Calculated properties

gamma-Ni, spins alternating (111) planes by PBEsol (remark: doubtful) → near-Fermi-level density of states (DOS, window half-width ≈ 0.4 eV) 2.078 states/eV per atom
KYTi2O6 (Amm2) by PBEsol → average electron effective mass 1.19 m0
Mn3Co3Pt2 (P4mm), +2% biaxial strain in the (001) plane, other dimensions held by LDA (remark: not the ground state) → net spin moment 2.06 μ_B/atom
Zr2PtCu (P4/mmm) by LDA → calculated band gap 0.00 eV
LaRu2As2 (I4/mmm) by PBEsol → near-Fermi-level density of states (DOS, window half-width ≈ 0.2 eV) 0.494 states/eV per atom
BaCd2P2 (P-3m1), -0.8% biaxial strain in the (0001) plane by PBE (remark: without LO-TO splitting) → highest Γ-point phonon frequency 246 cm-1; vs measured: unstrained BaCd2P2 (P-3m1): highest zone-centre phonon 262 cm⁻¹ (powder, Raman)
PbSe (Cmcm) by r2SCAN (remark: doubtful: it includes the strain energy of another functional's geometry) → enthalpy of formation -0.63 eV atom⁻¹; vs measured: PbSe (Fm-3m): formation enthalpy -102.9 kJ/mol (298 K)
B2 NiAl (Pm-3m) by rSCAN → near-Fermi-level density of states (DOS, window half-width ≈ 0.2 eV) 0.397 states/eV per atom, Fermi-surface average of vF 7.627 10⁵ m/s
HfZr5N6 (P2/m), -1.2% biaxial strain in the (001) plane by PBEsol → near-Fermi-level density of states (DOS, window half-width ≈ 0.4 eV) 0.306 states/eV per atom, E(ε) − E(0) 5.324 meV/atom, avg. in-plane stress (+ = tension) -6.064 GPa
CuIn (P3m1) by PBE → average volume per atom 19.1 Å³ per atom
ZnMg2SnO5 (P3m1) by rev-vdW-DF2 → calculated Eg (direct) 0.989 eV
TaSrSe2 (P-6m2) by PET-OMAD-S (machine-learned potential) → lowest q = 0 optical phonon frequency ν_opt (minus sign if imaginary) -49.34 cm-1